monoclinic FeTiO₃ (No. 9); r2SCAN+U; average volume per atom 10.7 Å3/atom; vs experimental value: FeTiO3 (R-3): volume 10.53 Å³/atom (diffraction)
monoclinic Cs₄Li₂In₂Pb₇ (No. 5); r²SCAN; volumetric mass density 5.71 g/cm3; E_hull (compound itself excluded from the hull) 34 meV atom⁻¹; cohesion energy 2.35 eV/atom
orthorhombic Li₂Ni₃F₁₂ (No. 35); r²SCAN; net magnetization 0.00 Bohr magnetons per atom
Ra3Er4O9 (R3); r²SCAN; formation energy -3.48 eV/atom
cubic CsTaF₆ (No. 225); PBE; volumetric mass density 2.89 g/cm3; E_hull (compound itself excluded from the hull) 2 meV atom⁻¹; cohesion energy 5.27 eV/atom
tetragonal Ba₂ZnO₂Br₂ (No. 139); r²SCAN; formation energy -2.36 eV/atom
cubic RuTe₂ (No. 205); r²SCAN; volumetric mass density 8.85 g/cm3; cohesion energy 4.00 eV/atom; vs experimental value: density 9.066 g/cm³ (pyrite)
Cs2Pb2O3 (I213); HSE06; computed minimum direct band gap 2.46 eV